Computed values

YSc2GaN4 (Cmmm)
functional: r2SCAN
formation energy: -1.57 eV per atom

AlSnCu (#46)
functional: r2SCAN+SOC
density of states within about 0.4 eV of the Fermi level: 0.295 states/eV per atom
energy of mixing from Al2Cu and Sn2Cu in the I4/mcm structure: 60.30 meV/atom

2H delafossite YCuO$_{2}$, -0.8% biaxial strain in the (10-10) plane
functional: WC
energy relative to the unstrained cell: 1.571 meV/atom
mean in-plane stress, positive in tension: -2.083 GPa

Ba2CaRuS6 (I4/m)
functional: HSE06
remark: doubtful
calculated smallest direct gap: 1.663 eV

AlN, +1.5% shear strain between [1-100] and [11-20]
functional: MEAM (force field)
energy relative to the unstrained cell: 0.459 meV/atom
shear stress: 0.942 GPa

Pb$_{2}$HgSn$_{3}$Se$_{6}$ (#12)
functional: PBEsol
remark: without LO-TO splitting
highest zone-center phonon: 152 cm⁻¹

Cs2KAlH6 (Fm-3m)
functional: r2SCAN
remark: without LO-TO splitting
highest zone-center phonon: 1513 cm⁻¹

Na$_{2}$YInI$_{6}$ (#146)
functional: LDA
calculated band gap: 2.15 eV

Hf$_{4}$CuC$_{2}$S (#187)
functional: optB88-vdW
density of states within about 0.2 eV of the Fermi level: 0.614 states/eV per atom

Ta$_{10}$VMo (#12)
functional: HSE06
formation energy: -0.03 eV per atom

V$_{3}$Mo$_{3}$Sn$_{2}$ (#155)
functional: LDA
formation energy: -0.14 eV per atom

ordered Hf$_{1.5}$Ti$_{0.5}$CN (#25), on the lattice of Hf3ZrC2N2
functional: r2SCAN
phonon-limited resistivity at 300 K: 18.7 μΩ cm

ordered Al$_{0.5}$Ga$_{0.5}$Sb$_{0.25}$As$_{0.75}$ (#25)
functional: HSE06
formation energy: -0.45 eV per atom

Ag2In2Se3Te (C2)
functional: PET-OMAD-S+D3(BJ) (machine-learned potential)
formation energy: -0.23 eV per atom

FeNiAl$_{2}$ (#123)
functional: PBEsol
formation energy: -0.54 eV per atom
expt.: AlFe0.5Ni0.5 (alloy, Pm-3m): formation enthalpy = -0.4612 eV/atom (high-temperature direct synthesis calorimetry)

Pt2MgGa (P4/mmm), on the lattice of Pt2AgGa
functional: WC
density of states within about 0.2 eV of the Fermi level: 0.253 states/eV per atom
mean Fermi velocity: 8.584 10⁵ m/s

ilmenite-type NaMnCl$_{3}$, -3% biaxial strain in the (11-20) plane
functional: r2SCAN+rVV10
calculated band gap: 3.41 eV

CaZnGeS$_{4}$ (#82)
functional: mBEEF
volume: 23.0 Å³ per atom

PdInSn (#186)
functional: PBEsol
density of states within about 0.2 eV of the Fermi level: 0.365 states/eV per atom
shear modulus (Hill average): 18.56 GPa
Young's modulus (Hill average): 51.48 GPa
elastic constant C11: 96.76 GPa
elastic constant C12: 75.13 GPa
elastic constant C13: 61.52 GPa

BaSrPdAg (#216)
functional: WC
volume: 27.4 Å³ per atom

CsCaH$_{2}$F (#123)
functional: SOGGA
bulk modulus: 33 GPa

KRb2Cu3P2 (R-3m)
functional: r2SCAN+rVV10
volume: 24.5 Å³ per atom

KSnAs (#156)
functional: r2SCAN
volume: 31.9 Å³ per atom
expt.: KSnAs (P63mc): volume = 31.21 Å³/atom (diffraction)

Pd$_{4}$Pt$_{4}$Ag (#139)
functional: PBEsol
density of states within about 0.4 eV of the Fermi level: 1.438 states/eV per atom
shear modulus (Hill average): 72.25 GPa
Young's modulus (Hill average): 196.1 GPa
elastic constant C11: 324.9 GPa
elastic constant C12: 155.4 GPa
elastic constant C13: 201.2 GPa

Si$_{4}$C$_{3}$Ge (#121), at 5 GPa
functional: r2SCAN
lowest optical phonon at the zone centre (negative if imaginary): 225.5 cm⁻¹

Pt7Sn (Fm-3m)
functional: WC
formation energy: -0.20 eV per atom

Ba4Ga3Si5 (P3m1)
functional: r2SCAN
calculated band gap: 0.00 eV

LiZnPO$_{4}$ (#82), -1% uniaxial strain along [100]
functional: MACE-MPA-0 (machine-learned potential)
volume: 12.4 Å³ per atom
expt.: unstrained LiZnPO4 (Cc): volume = 11.97 Å³/atom (diffraction)

Al$_{2}$Te$_{3}$ (#109)
functional: PET-OMat-S (machine-learned potential)
formation energy: -0.44 eV per atom
expt.: Al2Te3 (phase not stated): formation enthalpy = -78 kcal/mol (298 K, combustion microbomb calorimetry)

Ag3As (Pm-3m)
functional: r2SCAN
formation energy: 0.31 eV per atom

hexagonal perovskite Ba$_{5}$Ta$_{4}$O$_{15}$, -1.6% uniaxial strain along [1-100]
functional: r2SCAN
calculated band gap: 3.65 eV
expt.: unstrained Ba5Ta4O15 (layered perovskite type, P-3m1): band gap = 3.9 eV (powder)

LiYTe2 (P3m1)
functional: HSE06
calculated band gap: 2.03 eV